orthorhombic TiTa₆MoP₈ (space group No. 35), (001) surface
functional: RPBE
remark: on the TiMo side of (001), next to Mo and Ti
Ea(N₂(g) dissociative adsorption, RPBE): 0.13 eV
dissociation barrier of adsorbed N₂ (RPBE): 1.39 eV
RPBE transition-state energy for N₂ dissociation: 0.13 eV
E_ads(dissociated N₂, adjacent fragments, RPBE): -1.16 eV

tetragonal Sr₄Sb₂Te (space group No. 122), (211) surface
functional: r2SCAN+rVV10
remark: perhaps lowered by a distortion
specific surface energy: 0.73 J m-2

Ca2Gd3Bi3TeO13 (space group C2/m)
functional: DFT-HSE06
calculated Eg: 2.43 eV

orthorhombic BaLuCuSe₃ (space group No. 63)
functional: DFT-r2SCAN
heat of formation: -1.80 eV/atom

rhombohedral RbLa₄As₂Te₃ (space group No. 166)
functional: DFT-r2SCAN
shear modulus: 26 GPa
Young's modulus E: 64 GPa

trigonal B₂AsP (space group No. 156)
functional: DFT-HSE06
calculated Eg: 1.70 eV

tetragonal dizirconium silicide (space group No. 140)
functional: r2SCAN+rVV10
volume: 19.3 Å^3/atom
experiment: volume = 19.39 Å³/atom (diffraction)

monoclinic Sc₃CH₃F₈ (space group No. 8)
functional: DFT-r2SCAN
heat of formation: -3.08 eV/atom

tetragonal Sc₆Ni₂Pd₅Al₁₆ (space group No. 139)
functional: DFT-r2SCAN
ρ_calc: 4.82 g/cm3
energy relative to competing phases: 9 meV per atom
cohesive energy (E_coh): 4.57 eV/atom
D(EF): 0.50 per eV per atom

triclinic iron(II) tungstate (space group No. 2)
functional: r2SCAN+U
net magnetic moment μ: 0.00 μB/atom

monoclinic Sc₃Zr₃Ni₂ (space group No. 8)
functional: DFT-r2SCAN
volume: 20.2 Å^3/atom

L12 Pd₃Pb, (111) surface
functional: DFT-r2SCAN
work function Φ: 4.53 eV

cubic La₅Y₃O₁₂ (space group No. 199), (321) surface
functional: DFT-r2SCAN
specific surface energy: 1.27 J m-2

hexagonal Ca₂PtO₄ (space group No. 189)
functional: DFT-r2SCAN
ρ_calc: 6.63 g/cm3
energy relative to competing phases: 37 meV per atom
cohesive energy (E_coh): 5.21 eV/atom

triclinic GdNb₂O₆ (space group No. 2)
functional: DFT-r2SCAN
K0: 125 GPa

monoclinic K₅Ti₃ON₅ (space group No. 5)
functional: DFT-r2SCAN
ρ_calc: 2.63 g/cm3
cohesive energy (E_coh): 4.39 eV/atom